DFT results

At the DFT-LDA level, Ge substituting for As in NbAsO5 [P4/nmm] (1 in 4) (remark: doubtful: it includes the strain energy of another functional's geometry) shows a substitution energy E_sub of 0.11 eV.
At the PBE+D3(BJ) level, the As_Te defect in Ga2TeSe [R3m] (under -1% of biaxial strain in the (0001) plane (on the ordered crystal's own axes), 1 in 7) shows a unit cell dimension a of 3.899 angstrom, a c lattice constant of 24.06 angstrom, an average distance from the dopant site to its 3 nearest neighbors of 2.438 angstrom and a change in average atomic volume of -1.764 %.
According to r2SCAN meta-GGA, In3GaTe4 [I-42m] has a calculated E_LUMO − E_HOMO of 0.172 eV.
At the MACE-MPA-0 (machine-learned potential) level, the Mn_Cu defect in Hf2AuCuSi4 [P-4m2] (1 in 4) shows a substitution energy E_sub of 0.01 eV.
At the DFT-LDA level, ReVS3Te [Pmn2_1] (remark: doubtful: the gap is so narrow that the bands may be inverted) shows a CBM effective mass of 0.49 mₑ.
According to r2SCAN meta-GGA, Yb4Se3S [Pm-3m] has a formation energy from the elements of -2.30 eV per atom.
At the DFT (PBE) level, a (11-20) slab of Si3C [R3m] (5.1 Å film) shows an average nearest-neighbor distance ⟨dNN⟩ of 1.986 angstrom, a separation of the film's two opposite outermost atomic planes of 4.548 angstrom and a minimum nearest-neighbour distance of 1.813 angstrom.
According to DFT (PBE), the Sn_Sb defect in marcasite-type ruthenium diantimonide (6.25% Sn) has a unit cell dimension a of 6.042 angstrom, a unit-cell edge length b of 6.735 angstrom, a c lattice constant of 3.222 angstrom, an average distance from the dopant site to its 6 nearest neighbors of 2.913 angstrom and a change in average atomic volume of 0.238 %.
At the r2SCAN+D3(BJ) level, Nb2S5 [Pmmn] shows a calculated band-gap energy of 0.87 eV.
According to DFT (PBEsol), a (11-20) slab of CdHg4Te5 [R3m] (9.2 Å film) has an average nearest-neighbor distance ⟨dNN⟩ of 2.768 angstrom, a separation of the film's two opposite outermost atomic planes of 7.471 angstrom and a minimum nearest-neighbour distance of 2.758 angstrom.
According to DFT (PBEsol), a (010) slab of GaAlP2 [Pmc2_1] (6.7 Å film) has an ionisation energy of 5.53 eV.
At the rVV10 level, a (001) slab of fcc palladium (15.5 Å film) shows a work function φ of 5.40 eV. Measurements on Pd (Fm-3m) find a work function of 4.96 eV (298 K, photoelectric).
According to DFT (PBE), a (001) slab of Ta3Ge4Si2 [C222] (20.0 Å film) has a work function φ of 4.17 eV.
At the r2SCAN+rVV10 level, a (10-10) slab of nickel monoaluminide (NiAl) [R-3m] (3.9 Å film) shows a work function φ of 4.55 eV. When NiAl (CsCl structure (B2), Pm-3m) is measured, the work function is 4.81 eV ((110) face, photoemission low-energy cutoff).
At the PBEsol+D3(BJ) level, a (11-20) slab of InAl2P3 [P3m1] (4.0 Å film) shows an ionisation energy of 5.79 eV.
At the SCAN level, rhombohedral arsenic shows a highest Γ-point phonon frequency of the simulation cell of 269.1 cm⁻¹.
According to HSE06@PBE, the (11-20) surface of HfSiC2 [P63mc] (5.0 Å film) has a calculated smallest direct gap of 0.916 eV.
At the HSEsol level, Al3GaN4 [Pm-3m] shows a calculated maximum bandgap in the neighbourhood of the Fermi energy of 3.200 eV and a calculated E_LUMO − E_HOMO of 3.200 eV. As measured, Al0.75Ga0.25N (alloy, wurtzite, P63mc) has a band gap of 5.25 eV (film, 300 K, deep-UV photoluminescence).
According to optB88-vdW, Pt2Pd4Si3 [Amm2] has a formation energy from the elements of -0.58 eV per atom.
At the DFT (PBE) level, a (110) slab of D03 triiron silicide (7.9 Å film) shows a work function φ of 4.78 eV.
According to DFT (PBE), a (001) slab of ZrSi2-type hafnium digermanide (5.6 Å film) (remark: doubtful: it includes the strain energy of another functional's geometry) has a specific surface energy of 1.22 J m-2.
According to DFT (PBEsol), MgCd [Amm2] has a DOS near EF (about ±0.4 eV) of 0.273 states/eV per atom, a free-carrier plasma energy averaged over all directions of 5.432 eV and a product of resistivity and electron mean free path, averaged over directions of 15.42 10⁻¹⁶ Ω m².
According to DFT (PBE), the Sb_Ge defect in Ti4GeC3 [P-43m] (1 in 4) has a substitution energy E_sub of -0.03 eV.
According to vdW-DF, the Fe_Nb defect in WNbS3Te [P3m1] (1 in 4) (remark: doubtful: it includes the strain energy of another functional's geometry) has a substitution energy E_sub of 0.79 eV.
At the DFT (PBE) level, Li2TaNbO6 [Amm2] shows a calculated smallest direct gap of 3.453 eV.
At the r2SCAN meta-GGA level, Ti substituting for Zr in ZrWCO [R3m] (1 in 7) shows a DOS near EF (about ±0.4 eV) of 0.294 states/eV per atom.
At the PBE+D3(BJ) level, Ge2SiP3 [Cm] shows a volume per atom of 19.5 Å³/atom.
According to DFT (PBE), a (0001) slab of tin (Sn) [P6_3/mmc] (23.0 Å film, hydrogen-capped) has a work function φ of 4.62 eV.
According to DFT (PBE), Ti3CrFe4S8 [P-3m1] (remark: doubtful: the cell and its end members may not have kept one structure) has a ΔH_mix relative to TiFeS2 (P-3m1) and CrFeS2 (P-3m1) of 2.147 meV atom⁻¹.
According to MACE-MPA-0 (machine-learned potential), D023 hafnium trialuminide [I4/mmm] has a volume per atom of 16.9 Å³/atom.
According to HSE06@PBE, the (001) surface of rock-salt RbF [Fm-3m] (14.0 Å film) has an ionisation energy of 7.46 eV.
At the r2SCAN meta-GGA level, a (100)-cut slab of IrCoGeSi (about 14 Å thick (on the ordered crystal's own axes), with Pd for the outermost Ge) shows a net magnetic moment μ of 0.28 μB per atom.